* orthorhombic Ba₂BiTaO₆ [Pmm2], +1.5% biaxial strain in the (001) plane: GGA-PBE lattice constant a 4.140 Å, lattice constant b 8.162 Å, lattice constant c 5.436 Å, density 6.876 g/cm³, mean distance to the nearest neighbour 2.139 Å, shortest distance from Bi to its first shell of neighbours 2.188 Å
* cubic CuIn₄GaS₈ [F4̄3m], +2% biaxial strain in the (111) plane: GGA-PBE lattice constant a 10.79 Å, density 4.489 g/cm³, mean distance to the nearest neighbour 2.452 Å, shortest distance from Cu to its first shell of neighbours 2.345 Å, longest distance from Cu to its first shell of neighbours 2.384 Å, strain normal to the (111) plane -1.399 %
* MnNiAl [P63/mmc], +1% uniaxial strain along [1-100]: GGA-PBE lattice constant a 4.162 Å, lattice constant c 5.126 Å, density 6.115 g/cm³, mean distance to the nearest neighbour 2.448 Å, shortest distance from Ni to its first shell of neighbours 2.391 Å, longest distance from Ni to its first shell of neighbours 2.740 Å
* SrCaAl2O6 [P4/mmm]: GGA-PBE lattice constant a 5.370 Å, lattice constant c 3.790 Å, density 4.219 g/cm³, mean distance to the nearest neighbour 2.052 Å, shortest distance from O to its first shell of neighbours 1.895 Å, longest distance from O to its first shell of neighbours 1.899 Å
* PrCr4C4 [P42/n]: GGA-PBE lattice constant a 7.120 Å, lattice constant c 3.772 Å
* orthorhombic Mn₃NiSn₂O₈ [Imma]: PBE+U lattice constant a 6.204 Å, lattice constant b 12.72 Å, lattice constant c 8.993 Å
* zinc blende gallium bismuthide [F4̄3m], at 4 GPa: GGA-PBE lattice constant a 6.261 Å, density 7.543 g/cm³, mean distance to the nearest neighbour 2.711 Å, shortest distance from Bi to its first shell of neighbours 2.711 Å, longest distance from Bi to its first shell of neighbours 2.711 Å, change in volume -8.639 %
* monoclinic PdN₆H₁₂O₄ [C2/m], +2.4% biaxial strain in the (001) plane: r2SCAN+rVV10 lattice constant a 10.55 Å, lattice constant b 7.155 Å, lattice constant c 5.865 Å, density 2.189 g/cm³, mean distance to the nearest neighbour 1.120 Å, shortest distance from H to its first shell of neighbours 1.017 Å
* hexagonal Sc₂MoN₂O₂ [P6̄m2]: GGA-PBEsol lattice constant a 3.222 Å, lattice constant c 9.276 Å, density 4.897 g/cm³, mean distance to the nearest neighbour 2.087 Å
* monoclinic Mo₂Pt₄NiSi₅ [Pm], +1% uniaxial strain along [001]: r²SCAN lattice constant a 5.481 Å, lattice constant b 3.400 Å, lattice constant c 9.471 Å, density 11.03 g/cm³, mean distance to the nearest neighbour 2.424 Å, shortest distance from Mo to its first shell of neighbours 2.473 Å
* Ag8Cu7Al [P3m1], -0.75% uniaxial strain along [11-20]: GGA-PBE lattice constant a 2.821 Å, lattice constant c 35.63 Å, density 9.074 g/cm³, mean distance to the nearest neighbour 2.688 Å, shortest distance from Al to its first shell of neighbours 2.553 Å, longest distance from Al to its first shell of neighbours 2.821 Å
* SiZrO4 [P-4m2], at 3 GPa: GGA-PBEsol lattice constant a 3.313 Å, lattice constant c 5.357 Å, density 5.177 g/cm³, mean distance to the nearest neighbour 1.881 Å, shortest distance from Zr to another atom 1.940 Å [measured: SiZrO4 (zircon, I41/amd) at ambient pressure: density = 4.7 g/cm³ (298 K)]
* rhombohedral ScInO₃ [R32], -1.5% biaxial strain in the (0001) plane: GGA-PBE lattice constant a 5.369 Å, lattice constant c 14.84 Å, density 5.587 g/cm³, mean distance to the nearest neighbour 2.098 Å, shortest distance from O to its first shell of neighbours 2.072 Å, longest distance from O to its first shell of neighbours 2.282 Å
* B2 RuGa [Pm3̄m]: GGA-PBEsol lattice constant a 2.991 Å, density 10.60 g/cm³, mean distance to the nearest neighbour 2.590 Å [measured: a = 3.01 Å (diffraction)]
* trigonal CoAgNi [P3m1], -2.25% uniaxial strain along [0001]: GGA-PBEsol (remark: doubtful) lattice constant a 2.640 Å, lattice constant c 6.233 Å, density 9.953 g/cm³, mean distance to the nearest neighbour 2.458 Å, shortest distance from Ag to its first shell of neighbours 2.640 Å, longest distance from Ag to its first shell of neighbours 2.697 Å
* BaSrHf2O6 [P4/mmm], P4/mmm order with 67% unlike pairs: GGA-PBE lattice constant a 4.181 Å, lattice constant c 8.357 Å, density 7.707 g/cm³, mean distance to the nearest neighbour 2.261 Å
* chalcopyrite magnesium silicon nitride [I4̄2d], -2.25% uniaxial strain along [110]: GGA-PBE lattice constant a 4.564 Å, lattice constant c 8.229 Å, density 3.116 g/cm³, mean distance to the nearest neighbour 1.841 Å, shortest distance from N to its first shell of neighbours 1.759 Å, longest distance from N to its first shell of neighbours 1.762 Å [measured: unstrained MgSiN2 (Pna21): density = 3.12 g/cm³ (X-ray density, X-ray powder diffraction)]
* monoclinic In₂GaAlAs₄ [Pm], -1.5% biaxial strain in the (100) plane: GGA-PBE lattice constant a 6.984 Å, lattice constant b 4.145 Å, lattice constant c 7.164 Å, density 5.013 g/cm³, mean distance to the nearest neighbour 2.523 Å, shortest distance from Al to its first shell of neighbours 2.478 Å
* trigonal CoPt₃Cu₂ [P3m1], -1.5% biaxial strain in the (11-20) plane: GGA-PBEsol lattice constant a 2.659 Å, lattice constant c 12.65 Å, density 16.30 g/cm³, mean distance to the nearest neighbour 2.540 Å, shortest distance from Co to its first shell of neighbours 2.458 Å, longest distance from Co to its first shell of neighbours 2.715 Å
* monoclinic SrGdFe₄O₇ [P2₁]: PBE+U lattice constant a 6.300 Å, lattice constant b 9.203 Å, lattice constant c 6.349 Å, β of the conventional cell 91.40 °
* hexagonal yttrium oxide [P3̄m1]: GGA-PBEsol lattice constant a 3.637 Å, lattice constant c 5.783 Å, density 5.660 g/cm³, mean distance to the nearest neighbour 2.257 Å [measured: Y2O3 (Ia-3): density = 5.01 g/cm³ (theoretical density)]
* Cd3ZnTe2Se2 [Pm]: GGA-PBEsol lattice constant a 7.120 Å, lattice constant b 4.353 Å, lattice constant c 7.572 Å, density 5.772 g/cm³, mean distance to the nearest neighbour 2.586 Å, β of the conventional cell 90.07 °
* monoclinic PtCrO₂ [C2/m], +1.5% uniaxial strain along [001]: GGA-PBE lattice constant a 4.943 Å, lattice constant b 2.946 Å, lattice constant c 6.446 Å, density 10.23 g/cm³, mean distance to the nearest neighbour 1.998 Å, shortest distance from Cr to its first shell of neighbours 1.984 Å
* cubic MnGa₄ [Im3̄m], -3% uniaxial strain along [111]: GGA-PBE lattice constant a 5.584 Å, density 6.372 g/cm³, mean distance to the nearest neighbour 2.406 Å, shortest distance from Mn to its first shell of neighbours 2.359 Å, longest distance from Mn to its first shell of neighbours 2.438 Å, mean transverse strain 0.636 % [measured: unstrained MnGa4 (cubic PtHg4 type, Im-3m): a = 5.596 Å (300 K, powder X-ray diffraction)]
* SnPBr [P3m1]: r2SCAN+rVV10 lattice constant a 3.875 Å, lattice constant c 6.199 Å, density 4.729 g/cm³, mean distance to the nearest neighbour 2.683 Å, shortest distance from P to its first shell of neighbours 2.522 Å, longest distance from P to its first shell of neighbours 2.522 Å
* nitratine (sodium nitrate), at 6 GPa: GGA-PBEsol lattice constant a 4.995 Å, lattice constant c 14.87 Å, density 2.635 g/cm³, mean distance to the nearest neighbour 1.459 Å, shortest distance from O to its first shell of neighbours 1.256 Å, longest distance from O to its first shell of neighbours 1.256 Å [measured: NaNO3 (G0_1 type, R-3c) at ambient pressure: density = 2.257 g/cm³; NaNO3 (soda niter (calcite type), R-3c) at ambient pressure: a = 5.07, c = 16.829 Å (298 K, X-ray diffraction)]
* tetragonal LaRu₂P₂ [I4/mmm], +1.2% biaxial strain in the (110) plane: r²SCAN lattice constant a 4.041 Å, lattice constant c 11.08 Å, density 7.396 g/cm³, mean distance to the nearest neighbour 2.511 Å, shortest distance from Ru to its first shell of neighbours 2.323 Å, longest distance from Ru to its first shell of neighbours 2.323 Å [measured: unstrained LaRu2P2 (ThCr2Si2-type tetragonal, I4/mmm): a = 4.025, c = 10.662 Å (powder X-ray diffraction)]
* orthorhombic GaAlBAs₃ [C222₁]: GGA-PBE lattice constant a 5.485 Å, lattice constant b 16.14 Å, lattice constant c 5.406 Å, density 4.611 g/cm³, mean distance to the nearest neighbour 2.246 Å
* trigonal In₂AlAsSb₂ [P3m1], at 2 GPa: GGA-PBEsol lattice constant a 4.377 Å, lattice constant c 10.68 Å, density 5.391 g/cm³, mean distance to the nearest neighbour 2.609 Å, shortest distance from As to its first shell of neighbours 2.434 Å, longest distance from As to its first shell of neighbours 2.649 Å
* orthorhombic Ge₃Si₇ [Imm2]: r²SCAN lattice constant a 3.896 Å, lattice constant b 19.45 Å, lattice constant c 5.500 Å, density 3.303 g/cm³, mean distance to the nearest neighbour 2.365 Å, shortest distance from Ge to its first shell of neighbours 2.394 Å
* orthorhombic TaNbO₅ [Pmc2₁]: GGA-PBEsol lattice constant a 3.785 Å, lattice constant b 7.333 Å, lattice constant c 6.195 Å, density 6.835 g/cm³, mean distance to the nearest neighbour 1.943 Å, shortest distance from O to its first shell of neighbours 1.894 Å
* monoclinic YLuTa₂O₈ [C2]: r²SCAN lattice constant a 6.965 Å, lattice constant b 10.91 Å, lattice constant c 5.052 Å, density 8.617 g/cm³, mean distance to the nearest neighbour 1.962 Å, β of the conventional cell 130.8 °